First-principles data

Cu2SnS3 [P1]
functional: r2SCAN+rVV10
volume per atom: 19.8 Å^3/atom
experiment: Cu2SnS3 (Cc): volume 20.06 Å³/atom (293 K, diffraction)